First-principles data

Q: What does r2SCAN give for nonacobalt octasulfide (space group Fm-3m)?
A: The formation energy from the elements is -0.43 eV/atom.
In the lab, it shows a formation enthalpy of -197 kcal/mol (298 K).

Task: estimate the r2SCAN result for NdMnSiH (space group P4/nmm).
Answer: lattice mismatch strain on Fe(001) (best symmetry-preserving match) 0.1 %, minimal coincident interface area (MCIA) with Fe(001) at 2% tolerance 16 Å², ε_misfit for the best simple lattice match to Fe(001) without symmetry breaking 0.1 % and epitaxial strain on Fe(001) (best simple match) 0.1 %

Task: estimate the r2SCAN result for ScNi4B (space group P6/mmm).
Answer: formation energy from the elements -0.45 eV/atom

Q: What does r2SCAN give for Mn5Ni8Cu3Ga4 (space group I4mm)?
A: The density is 8.35 g cm⁻³, the E_compound − E_competing phases is 22 meV per atom, the cohesion energy is 4.12 eV/atom and the density of states at the Fermi energy is 0.34 per eV per atom.

Q: What does HSE06 give for wurtzite lithium fluoride?
A: The calculated E_gap is 10.02 eV.
In the lab, LiF (Fm-3m) shows a band gap of 13.7 eV (single crystal, optical absorption).

Task: estimate the HSE06 result for ZnPt(CN)4 (space group P42/mcm).
Answer: calculated E_gap 5.52 eV

Q: What does r2SCAN give for Mn4Os2TlTe2 (space group I4/mmm)?
A: The formation energy from the elements is -0.24 eV/atom.

Task: estimate the r2SCAN+U result for BaLaFe2O5 (space group P4/mmm).
Answer: cell volume per atom 13.6 Å³/atom

Q: What does r2SCAN+U+rVV10 give for scacchite (MnCl2) (space group R-3m)?
A: The density is 3.05 g cm⁻³ and the E_compound − E_competing phases is -522 meV per atom.
In the lab, MnCl2 (R-3m) shows a density of 2.977 g/cm³ (C19).

Q: What does r2SCAN give for NdCrAsO (space group P4/nmm)?
A: The cell volume per atom is 18.1 Å³/atom.
Experimentally, it has a volume of 17.49 Å³/atom (300 K, diffraction).

Task: estimate the r2SCAN result for Pr2CBr (space group P6_3/mmc) (remark: 4f moments left out).
Answer: magnetic moment 0.04 μB/atom

Task: estimate the r2SCAN result for Sc2Ni6B (space group Fm-3m) (remark: the magnetic order is undecided).
Answer: magnetic moment 0.09 μB/atom

Task: estimate the r2SCAN+U result for FeF3 (space group R32).
Answer: density 3.90 g cm⁻³ and E_compound − E_competing phases 12 meV per atom
In the lab, FeF3 (R-3c) shows a density of 3.52 g/cm³ (293 K).

Task: estimate the r2SCAN result for Cu2Ni5O8 (space group Immm).
Answer: minimal coincident interface area (MCIA) with Fe(001) at 2% tolerance 115 Å² and epitaxial strain on Fe(001) (best simple match) 3.3 %

Task: estimate the r2SCAN result for ZnAc2HfO6 (space group I4/m).
Answer: density 9.60 g cm⁻³ and cohesion energy 6.51 eV/atom

Task: estimate the r2SCAN result for LaCoO(BO3) (space group Pm).
Answer: calculated E_gap 0.00 eV